Calculated properties

triclinic Ag₃Si₃AsH₃I₃ (P-1) / r2SCAN / total magnetic moment per atom: 0.00 μB/atom
La2YTaO5Se2 (Cmcm), (010) surface / r2SCAN / VBM depth below vacuum: 6.42 eV
tetragonal K₅TeSe₂ (I4/m) / r2SCAN / ρ: 3.00 g/cm^3 / energy above the convex hull of competing phases: 20 meV per atom / cohesive energy: 2.66 eV/atom
orthorhombic CsSc₄SnO₂Te₂ (Amm2) / r2SCAN / ρ: 4.68 g/cm^3 / energy above the convex hull of competing phases: 123 meV per atom / cohesive energy: 4.97 eV/atom / total DOS at the Fermi energy: 0.29 per eV per atom
triclinic Ni₂₁OsO₂₂ (P-1) / r2SCAN+U / mean atomic volume: 9.2 Å3/atom
orthorhombic CaGdLuO₄ (Pnma) / r2SCAN+U ΔSCF, scaled to measurement / estimated lowest 4f→5d absorption energy of Ce³⁺: 2.24 eV
Zn2In2Al7P9 (Imm2) / r2SCAN+rVV10 / total magnetic moment per atom: 0.00 μB/atom
trigonal Na₂Ni₃Ge₄ (P-3m1), (0001) surface plane, nonmagnetic calculation / r2SCAN+rVV10 / surface energy per unit area: 0.24 J/m²
monoclinic chromium(III) tetraphosphate (Cr₂P₄O₁₃) (P2₁/c), (11-1) surface plane / r2SCAN+U / surface energy per unit area: 0.83 J/m²
spinel MgSc2Se4 (Fd-3m) / HSE06 / calculated minimum direct energy gap: 2.03 eV; vs experiment: band gap 2.3 eV (powder, optical absorption)
BiMgSbO6 (P42nm) / r2SCAN / ρ: 6.96 g/cm^3 / energy above the convex hull of competing phases: 13 meV per atom / cohesive energy: 4.29 eV/atom
tetragonal LaInBi (P4/nmm) / r2SCAN+rVV10 / surface energy weighted by Wulff facet area fractions: 0.57 J/m² / Wulff area fraction of the main facet family: 48 % / ECS flatness: 1.39 / elongation of the equilibrium crystal habit: 1 / degree of sphericity of the equilibrium crystal habit: 0.85 / formation energy ΔEf for a 5 nm crystallite: -0.665 eV/atom
cubic TlMn₇O₁₂ (Im-3) / r2SCAN / max. atomic moment: 3.32 μ_B / volume magnetization μ0M: 1.50 T / abs((N_↑ − N_↓)/(N_↑ + N_↓)) at EF: 100 % / energy gain of the FM state over the most stable alternative spin configuration: 23 meV per magnetic atom
orthorhombic Ta₃Ir₁₂Ge₂ (Amm2) / r2SCAN / formation energy from the elements: -0.51 eV/atom
tetragonal Zr₃Co₃₉Ga₃₈ (P4/m) / r2SCAN (remark: the magnetic order is undecided) / max. atomic moment: 0.89 μ_B / volume magnetization μ0M: 0.07 T / abs((N_↑ − N_↓)/(N_↑ + N_↓)) at EF: 19 % / energy gain of the FM state over the most stable alternative spin configuration: -25 meV per magnetic atom
monoclinic Ba₂NiGe₂ (P2₁/m) / r2SCAN / mean atomic volume: 29.8 Å3/atom